1. Zr4Ni7Ge6 (No. 229): WC density of states within about 0.4 eV of the Fermi energy 0.773 states/eV per atom
2. FeCo2Ir2ZnGa2 (Fmm2): HSE06 density of states within about 0.4 eV of the Fermi energy 0.282 states/eV per atom, spin polarisation of the electronic states near the Fermi level -13.52 %, maximum local spin moment 3.391 μB
3. Co2AlSn (No. 123), P4/mmm order with 33% unlike pairs: r2SCAN density of states within about 0.4 eV of the Fermi energy 0.317 states/eV per atom, spin polarisation of the electronic states near the Fermi level 19.78 %, maximum local spin moment 0.833 μB
4. CrInTe4 (P2/m): r2SCAN density of states within about 0.4 eV of the Fermi energy 0.434 states/eV per atom, maximum local spin moment 3.008 μB
5. HfTiAu2Cu2In2 (No. 82): PBEsol density of states within about 0.4 eV of the Fermi energy 0.713 states/eV per atom
6. Ti2MoRh (No. 221): optB86b-vdW density of states within about 0.4 eV of the Fermi energy 0.776 states/eV per atom
7. MnNi10 (No. 12), +3.6% uniaxial strain along [010], other dimensions held: PBEsol density of states within about 0.4 eV of the Fermi energy 1.453 states/eV per atom, spin polarisation of the electronic states near the Fermi level -44.25 %, maximum local spin moment 3.140 μB, strain energy per atom 11.97 meV per atom, uniaxial stress (tension positive) 9.820 GPa
8. Y5Rh2O12 (No. 12), at 16 GPa: PBEsol density of states within about 0.4 eV of the Fermi energy 0.431 states/eV per atom, spin polarisation of the electronic states near the Fermi level -17.63 %
9. Co2AlSi (Fm-3m), spins ferromagnetic: PBEsol density of states within about 0.4 eV of the Fermi energy 0.501 states/eV per atom, spin polarisation of the electronic states near the Fermi level 11.69 %, maximum local spin moment 0.590 μB
10. VPtGa (No. 63), -4.5% uniaxial strain along [010], other dimensions held: PBEsol density of states within about 0.4 eV of the Fermi energy 0.887 states/eV per atom, maximum local spin moment 1.062 μB, uniaxial stress (tension positive) -16.99 GPa
11. HfTi2Te6 (No. 163): BEEF-vdW density of states within about 0.4 eV of the Fermi energy 0.514 states/eV per atom, energy relative to the P-31m ordering with 67% unlike pairs -0.283 meV per atom
12. PdAgCuS4 (No. 74): BEEF-vdW density of states within about 0.4 eV of the Fermi energy 0.529 states/eV per atom
13. TaPb2 (No. 70), +3% uniaxial strain along [010], other dimensions held: PBEsol density of states within about 0.4 eV of the Fermi energy 0.563 states/eV per atom, strain energy per atom 10.90 meV per atom, uniaxial stress (tension positive) 4.624 GPa
14. BaV5O8 (P4/m): PBEsol density of states within about 0.4 eV of the Fermi energy 0.351 states/eV per atom, modulus of rigidity (Hill average) 120.9 GPa, aggregate Young's modulus Y (VRH) 301.5 GPa, elastic constant C11 314.1 GPa, elastic constant C12 131.7 GPa, elastic constant C13 97.76 GPa
15. La8Pd2Se2S3O (C2/m): r2SCAN density of states within about 0.4 eV of the Fermi energy 0.600 states/eV per atom
16. LaCe2Fe3Ge9 (No. 42): HSE06 density of states within about 0.4 eV of the Fermi energy 0.433 states/eV per atom
17. CaCo3CuB (No. 191), +0.75% biaxial strain in the (0001) plane: PBEsol density of states within about 0.4 eV of the Fermi energy 1.117 states/eV per atom, spin polarisation of the electronic states near the Fermi level -61.22 %, maximum local spin moment 0.879 μB, strain energy per atom 0.892 meV per atom, avg. in-plane stress (+ = tension) 1.392 GPa
18. Tl2BiO5 (No. 15), -2.25% uniaxial strain along [100], other dimensions held: r2SCAN density of states within about 0.4 eV of the Fermi energy 0.188 states/eV per atom, uniaxial stress (tension positive) -3.566 GPa
19. Co2PdPtFe8 (C2/m): r2SCAN density of states within about 0.4 eV of the Fermi energy 0.675 states/eV per atom, spin polarisation of the electronic states near the Fermi level -62.67 %, modulus of rigidity (Hill average) 57.81 GPa, aggregate Young's modulus Y (VRH) 156.8 GPa, maximum local spin moment 2.958 μB, Hill-averaged Poisson ratio 0.357
20. V3MnGa2C2 (No. 164), P-3m1 order with 17% unlike pairs: PBEsol density of states within about 0.4 eV of the Fermi energy 0.652 states/eV per atom, spin polarisation of the electronic states near the Fermi level 9.21 %, maximum local spin moment 1.597 μB, total energy with respect to the P3m1-ordered phase 0.509 meV per atom
21. MgMnSn (P4/nmm), spins alternating (100) planes: v2-sregTM density of states within about 0.4 eV of the Fermi energy 0.485 states/eV per atom, maximum local spin moment 3.235 μB
22. Y5ZrZn6 (No. 71): HSE06 density of states within about 0.4 eV of the Fermi energy 0.640 states/eV per atom
23. In4Sn4BiSb3 (No. 156): HSE06 density of states within about 0.4 eV of the Fermi energy 0.343 states/eV per atom
24. WSn3Se8 (No. 10): rev-vdW-DF2 density of states within about 0.4 eV of the Fermi energy 0.313 states/eV per atom
25. ThBi (No. 74): r²SCAN-L density of states within about 0.4 eV of the Fermi energy 0.979 states/eV per atom
26. FeAu (No. 166), spins alternating (11-20) planes: PBEsol+SOC density of states within about 0.4 eV of the Fermi energy 1.285 states/eV per atom, maximum local spin moment 2.684 μB, highest atom-resolved orbital moment m_L in absolute value 0.034 μB, total energy with respect to the ferromagnetically initialised solution 231.7 meV per Fe atom; vs measured: FeAu (P4/mmm): ordered moment 2.5 μB (film, for Fe)
27. ZrCoSi (No. 62), +1.5% biaxial strain in the (100) plane: r²SCAN+SOC density of states within about 0.4 eV of the Fermi energy 0.677 states/eV per atom
28. CaCu4SbAs (No. 65), at 3 GPa: PBEsol density of states within about 0.4 eV of the Fermi energy 0.241 states/eV per atom
29. magnetite (Fe3O4) (Fd-3m), -1% uniaxial strain along [110]: PBEsol density of states within about 0.4 eV of the Fermi energy 0.506 states/eV per atom, spin polarisation of the electronic states near the Fermi level -66.48 %, maximum local spin moment 3.487 μB, strain energy per atom 0.525 meV per atom, uniaxial stress (tension positive) -1.605 GPa; vs measured: unstrained Fe3O4 (Fd-3m): ordered moment 3.82 μB (single crystal, for Fe, 298 K, A (tetrahedral) site, 1.2% Ti, room temperature uncertain)
30. NbPdSi (No. 62), -1% biaxial strain in the (001) plane: LDA density of states within about 0.4 eV of the Fermi energy 0.574 states/eV per atom
31. Sn3Bi2Se3Te3 (No. 12), +1% biaxial strain in the (010) plane: EV93 density of states within about 0.4 eV of the Fermi energy 0.289 states/eV per atom
32. Y5Si3 (P63/mcm), on the lattice of Y5Ge3: r2SCAN density of states within about 0.4 eV of the Fermi energy 0.564 states/eV per atom